Computed values

rVV10 predicts that hP12-tungsten diboride (P63/mmc) has a second-order elastic constant C33 of 651 GPa, a second-order elastic constant C44 of 216 GPa and a second-order elastic constant C66 of 223 GPa.
BEEF-vdW predicts that magnesium plumbide (Fm-3m) has a lattice parameter a of 6.992 Å. When it is measured, a = 6.815 Å.
rVV10 predicts that AuIn2 (Fm-3m) has a polycrystalline shear modulus G of 14.9 GPa, an orientation-averaged Young's modulus of 40.7 GPa, an aggregate Poisson's ratio of 0.364, a second-order elastic constant C11 of 68.6 GPa, a second-order elastic constant C12 of 40.7 GPa and a second-order elastic constant C13 of 40.7 GPa.
DFT-HSE06 predicts that orthorhombic dicalcium germanide has a ΔH_f of -0.65 eV per atom.